Simulation summary

Formula, Space group, System, experiment, Functional, Remark, Result
Nb3S8W, Imm2, -, -, SCAN, doubtful, average DOS within approximately ±0.4 eV of the Fermi level 0.525 states/eV per atom
Co3Nb2O8, C2/c, -, -, PBE+U, -, E_form -2.24 eV/atom
HfRuSi2, Pmma, -, -, GGA-PBE, -, average volume per atom 15.7 Å^3/atom
Mo4SeTe7, Pm, -, -, WC, -, hole effective mass mh* harmonically averaged over directions 2.039 m_0
HgMn3STe3, P3m1, -, -, GGA-PBEsol, -, near-EF spin polarization -39.71 %; maximum site-projected spin moment 4.355 μB
NaO3Ta, R-3, -, "NaO3Ta (orthorhombic perovskite, Pnma): formation enthalpy = -1378 kJ/mol (powder, 298 K, oxide melt solution calorimetry with thermochemical cycle)", DFT-LDA, doubtful: it includes the strain energy of another functional's geometry, E_form -2.93 eV/atom
Cd3Ni3B4O12, R3, -, -, PBE+U, -, E_form -1.98 eV/atom
beta-cristobalite SiO2, I-42d, +1.5% biaxial strain in the (001) plane, "unstrained SiO2 (amorphous, silica glass): static permittivity = 3.8 (298 K)", GGA-PBE, -, ε(0) 3.9
O6TeW, R-3, -, -, PET-OMAD-S (machine-learned potential), -, energy difference ΔE with respect to the P4mm phase -74.91 meV per atom
beta-tin-type InSb, -, biaxially strained by +0.5% in the (001) plane, unstrained InSb (F-43m): density = 5.77 g/cm³ (300 K), r²SCAN, -, cell length a 5.882 Å; unit cell dimension c 3.208 Å; density 7.078 g/cm³; average distance from each atom to its closest neighbor 3.048 Å; min. Sb–1NN distance 3.048 Å; longest Sb bond length in the first coordination shell 3.208 Å
S4SnZr, -, 2D form, -, DFT-LDA, -, E_form -0.98 eV/atom
GaAlN2, P3m1, -1.2% biaxial strain in the (0001) plane, -, GGA-PBE, -, strain component in the direction normal to (0001) 0.570 %
CoFe2Pt2, I4mm, -, -, r²SCAN, -, average DOS within approximately ±0.2 eV of the Fermi level 0.495 states/eV per atom; near-EF spin polarization -54.96 %; maximum site-projected spin moment 3.345 μB
TeZn, -, -, "density = 5.65 g/cm³, a = 6.104 Å (cubic, 300 K)", GGA-PBEsol, -, density 5.726 g/cm³; average distance from each atom to its closest neighbor 2.629 Å; cell length a 6.072 Å; ⟨d⟩ from the Te site to its 4 NNs 2.629 Å
Se2TeV2, -, 2D form, -, GGA-PBE, -, D(EF) 0.735 states/eV per atom; near-EF spin polarization 38.36 %; maximum site-projected spin moment 1.844 μB
TiW2NbO8, Pmmm, -, -, rSCAN, doubtful: it includes the strain energy of another functional's geometry, E_form -2.49 eV/atom
FePd, R-3m, -, -, SevenNet-l3i5 (machine-learned potential), not the ground state, average volume per atom 13.7 Å^3/atom
TlVC2, R3m, -, -, AM05, -, conduction-band effective mass 0.21 m_0
SnGe3, R3m, +1% biaxial strain in the (11-20) plane, -, GFN1-xTB (tight binding), -, average volume per atom 26.5 Å^3/atom
Hf4NbSi6Ta5, P3, -, -, PET-OMAD-S (machine-learned potential), -, elastic stiffness constant C44 56.87 GPa
BiSbSeTe2, -, 2D form, -, HSE06@PBE, -, electron affinity χ 4.16 eV
AlInN4Sb2, P3m1, -, -, optB88-vdW, -, average volume per atom 16.7 Å^3/atom
Mo3Te8W, Imm2, biaxially strained by +1% in the (010) plane, -, r²SCAN+rVV10, -, cell length a 3.582 Å; lattice constant b 28.27 Å; unit cell dimension c 6.205 Å; density 7.888 g/cm³; average distance from each atom to its closest neighbor 2.731 Å; min. Te–1NN distance 2.729 Å
B6La, Pm-3m, -, volume = 10.26 Å³/atom (diffraction), GGA-PBEsol, -, average volume per atom 10.1 Å^3/atom